* tetragonal γ-LiAlO$_2$: r2SCAN+rVV10 computed band gap E$_g$ 5.47 eV
* YCuCl$_4$ (space group I4$_1$/a): r2SCAN+D4 net magnetization 0.00 μ_B/atom
* Na$_2$Au$_3$Si (space group R-3m): r2SCAN atomic volume 18.8 Å³/atom
* LiBrF$_2$ (space group C2): r2SCAN density 3.24 g/cc, E$_{hull}$ (compound itself excluded from the hull) 109 meV/atom, atomization energy per atom 2.96 eV per atom
* Bi$_4$O$_7$ (space group P-1): r2SCAN+rVV10 frequency of the lowest-lying optic mode at the zone centre 55 1/cm, highest Γ-point phonon frequency including LO–TO splitting 657 1/cm, mean polar phonon frequency 97 1/cm
* β-Ta2H (space group C222): r2SCAN+rVV10 atomic volume 12.8 Å³/atom
* MgPd (space group P4/mmm): r2SCAN phonon-limited resistivity at 300 K along the most conductive direction (r2SCAN) 3.50 micro-ohm cm, maximum-to-minimum directional resistivity ratio from the r²SCAN functional 1.51, ρ$_{ph}$(77 K) from Ziman's formula with r2SCAN 0.80 micro-ohm cm, r2SCAN phonon-limited TCR at 300 K 0.36 % per K, Drude momentum relaxation time at T = 300 K calculated with r²SCAN 21.6 fs, plasma energy ħω_p (r2SCAN) 7.07 eV
* SrB$_6$O$_{10}$ (space group Cm): r2SCAN+rVV10 computed band gap E$_g$ 4.79 eV
* PbSnI$_4$ (space group P2/m): vdW-DF-cx net magnetization 0.00 μ_B/atom
* C14 Laves phase Na$_2$Ba: r2SCAN enthalpy of formation -0.02 eV per atom
* Zr$_6$OsBi$_2$ (space group P-6): r2SCAN atomic volume 23.2 Å³/atom
* Y$_2$CI$_2$ (space group R-3m): r2SCAN ε$_∞$ 7.73
* ScGaOBr2 (space group Cmcm): HSE06 computed band gap E$_g$ 3.42 eV
* NaYN (space group P4/nmm): PBEsol enthalpy of formation -1.16 eV per atom
* KNbO$_3$ (space group P6$_3$/mmc): r2SCAN enthalpy of formation -2.72 eV per atom; vs expt.: KNbO3 (orthorhombic perovskite, Amm2): formation enthalpy -1336 kJ/mol, or -2.769 eV/atom (powder, 298 K, oxide melt solution calorimetry with thermochemical cycle)
* KUO$_2$(BO$_3$) (space group P1): r2SCAN+rVV10 density 5.02 g/cc, E$_{hull}$ (compound itself excluded from the hull) 35 meV/atom, atomization energy per atom 6.35 eV per atom